At the PBEsol level, CuNb$_{2}$Sb$_{3}$ (P-4m2, no. 115) shows an atomic volume of 19.3 Å3/atom. According to HSE06, BaZnAg$_{3}$ (I4mm, no. 107) has an atomic volume of 24.9 Å3/atom. At the HSE06 level, CoPdNi$_{4}$ (P3m1, no. 156) (under uniaxial strain of -1.2% in the [11-20] direction) (remark: doubtful: the cell isn't fully relaxed) shows an atomic volume of 12.5 Å3/atom. At the rVV10 level, Hf$_{2}$TiS$_{6}$ (C2/m, no. 12) shows an atomic volume of 21.7 Å3/atom. According to r2SCAN, In$_{2}$S (Cmcm, no. 63) (biaxially strained by -4.5% in the (001) plane) has an atomic volume of 22.8 Å3/atom. At the PET-OMat-S (machine-learned potential) level, RbMnSe$_{2}$ (I-4m2, no. 119) shows an atomic volume of 28.9 Å3/atom. According to r2SCAN, Mg$_{6}$AgGa (I4/mmm, no. 139) has an atomic volume of 20.5 Å3/atom. Experiment gives unstrained Ti2N (I41/amd) a volume of 12.58 Å³/atom (diffraction). At the HSE06 level, δ′-Ti$_{2}$N (biaxially strained by +2% in the (001) plane) shows an atomic volume of 12.7 Å3/atom. At the r2SCAN+D3(BJ) level, ordered BiSbS$_{0.5}$Se$_{0.5}$Te$_{2}$ (Cm, no. 8) (under uniaxial strain of -1% in the [001] direction) shows an atomic volume of 31.1 Å3/atom. According to PET-OMAD-S (machine-learned potential), stannite Cu$_{2}$ZnSiTe$_{4}$ (I-42m, no. 121) has an atomic volume of 26.2 Å3/atom. When NaYO2 (C2/c) is measured, the volume is 13.62 Å³/atom (diffraction). At the PBEsol level, NaYO$_{2}$ (P6$_{3}$/mmc, no. 194) shows an atomic volume of 13.9 Å3/atom. According to r2SCAN, ordered In$_{0.25}$Al$_{0.25}$Ga$_{0.5}$P (Pmm2, no. 25) has an atomic volume of 21.6 Å3/atom.